First-principles data

DFT-PBEsol predicts that Fe2AsBr (P-6m2) (at 15 gigapascals) has a net magnetization of 0.58 μ_B/atom.

DFT (LDA) predicts that intermetallic Ti3Cu2Al (Pmmn) (+1.6% [010] uniaxial strain) has a density of states within about 0.4 eV of the Fermi energy of 0.629 states/eV per atom, an energy relative to the unstrained structure of 0.795 meV/atom and an applied uniaxial stress (σ > 0 for tension) of 1.340 GPa.

LAK predicts that mullite-type Bi2Al4O9 ((001) in-plane biaxial strain of -2.25%, no out-of-plane cell relaxation) has a hole eff. mass (directional harmonic avg.) of 1.700 m0.

Stillinger-Weber (force field) gives Cd6S2Se3Te (P31m) (uniaxial strain ∥ [0001]: +2.4%, transverse dimensions constant) an energy relative to the unstrained structure of 4.960 meV/atom and an applied uniaxial stress (σ > 0 for tension) of 2.367 GPa.

revPBE gives Sn2Ge2SSe3 (Pm) ((001) biaxial strain, ε = +1.5%) a theoretical Eg (direct) of 1.166 eV.

In the lab, unstrained Pt3In2 (P63/mmc) shows a band gap of 0 eV (a metal, no gap). DFT-PBEsol predicts that intermetallic Pt3In2 (P6_3/mmc) (-1.5% [0001] uniaxial strain) has a theoretical electronic band gap of 0.00 eV.

DFT-PBE gives hafnium niobium tin oxide (HfNbSn2O8) (P-4m2) a theoretical electronic band gap of 0.00 eV.

In the lab, unstrained NaFeO2 (β, Pna21) shows an ordered moment of 4.2 μB (for Fe, 290 K). DFT-PBE gives NaFeO2 (C2/m) (+2.4% biaxial strain in the (100) plane, other dimensions held) a max. atomic spin moment ms of 3.843 μ_B, an energy relative to the unstrained structure of 8.323 meV/atom and a ⟨σ∥⟩ (tension positive) of 5.496 GPa.

DFT-r2SCAN gives Hf2V2Si3Ge (Pm) ((001) biaxial strain, ε = +0.8%) a cell volume per atom of 15.5 Å3/atom.

MACE-MPA-0 (machine-learned potential) predicts that NbSiC2 (R3m) has a C44 of 62.43 GPa.

PET-OMAD-S (machine-learned potential) predicts that In4NAs3 (R3m) ((10-10) biaxial strain, ε = +1.2%) has a cell volume per atom of 25.2 Å3/atom.

DFT-PBEsol predicts that La4LuSc3O12 (P-1) has a hole eff. mass (directional harmonic avg.) of 1.093 m0.

Measurements on unstrained TiN (NaCl type, Fm-3m) find a Young's modulus of 390 GPa. Measurements on unstrained TiN (cubic, Fm-3m) find a shear modulus of 192 GPa. RPBE predicts that titanium nitride (TiN) (Fm-3m) (using the InN cell parameters) has a density of states within about 0.2 eV of the Fermi energy of 0.722 states/eV per atom, a Fermi velocity averaged over the Fermi surface of 4.615 10⁵ m/s, a G_VRH of 33.17 GPa, an aggregate Young's modulus Y (VRH) of 78.92 GPa, a C11 of 43.59 GPa and a C12 of 41.76 GPa.

HSE06@PBE predicts that Ga2BAl3N6 (P31m) ((0001) biaxial strain, ε = +1%) has a theoretical electronic band gap of 4.58 eV.

DFT-PBE gives bismuth selenide (BiSe3) (P4/mmm) a formation enthalpy of 0.17 eV atom⁻¹.

As measured, GaSb (F-43m) has a density of 5.61 g/cm³ (300 K). DFT-PBE predicts that wurtzite GaSb (P6_3mc) has a lattice parameter a of 4.379 Å, a c-axis length of 7.219 Å, a density of 5.305 g/cc and a mean nearest-neighbour (NN) spacing of 2.687 Å.